Calculated properties

DFT-r2SCAN gives Lu1 Sc1 Se7 Si2 in C2, no. 5 (at 8 GPa) an a of 8.594 angstrom, a b-axis length of 10.42 angstrom, a c of 5.775 angstrom, a theoretical density of 5.413 g/cm³, an average nearest-neighbor distance of 2.297 angstrom and an average distance from the Se site to its first coordination shell of 2.232 angstrom.
DFT-r2SCAN gives a 2D slab of S5 Se1 W3 (+1.5% uniaxial strain along a shortest lattice vector) (remark: doubtful) an E<sub>vac</sub> − E<sub>VBM</sub> of 5.6 eV.
SevenNet-0 (machine-learned potential) predicts that Ag1 Sn3 in Pm-3m, no. 221 (+3% shear strain between [001] and [110]) has an elastic strain energy of 0.056 meV atom⁻¹ and a shear stress of 0.025 GPa.
DFT (LDA) predicts that Fe3NiO4 in Pmmm (-1% biaxial strain in the (001) plane) (remark: doubtful) has a magnetic moment of 1.7 μB/atom.
DFT-PBEsol predicts that Ba2 O6 Pb1 Zr1 in I4/m, no. 87 (remark: doubtful) has a harmonic average of the effective mass of holes over crystal directions of 2.672 mₑ.
DFT-r2SCAN gives Cr1 Mo2 N4 W1 in P3m1, no. 156 (-1.5% biaxial strain in the (0001) plane) (remark: doubtful) a N(E) within ~0.2 eV of E<sub>F</sub> of 0.427 states/eV per atom.
PET-MAD-S 1.6 (machine-learned potential) predicts that NiAs-type CuSn has a ΔH<sub>f</sub> of 0.0 eV per atom.
DFT-PBEsol predicts that Cr1 O4 Ti1 in Pmn2<sub>1</sub>, no. 31 (+0.75% shear strain between [010] and [001]) has a magnetic moment of 0.3 μB/atom.
DFT-PBE gives C2 Mn1 Si12 in Imma, no. 74 an a of 7.617 angstrom, a b-axis length of 10.32 angstrom and a c of 11.18 angstrom.
In experiments on LiF (Fm-3m), the volume is 8.17 Å³/atom (diffraction). r2SCAN+rVV10 predicts that LiF in Fm-3m has a mean atomic volume of 8 Å³ per atom.
DFT-PBE gives Ge1 N4 Si2 in Cc, no. 9 a mean atomic volume of 10 Å³ per atom.
PET-OMat-S (machine-learned potential) predicts that ordered Zr<sub>0.5</sub>Ti<sub>0.5</sub>Si in Pmn2<sub>1</sub>, no. 31 (+3% uniaxial strain along [100], other dimensions held) has an elastic strain energy of 10.05 meV atom⁻¹ and a uniaxial stress σ (positive in tension) of 6.618 GPa.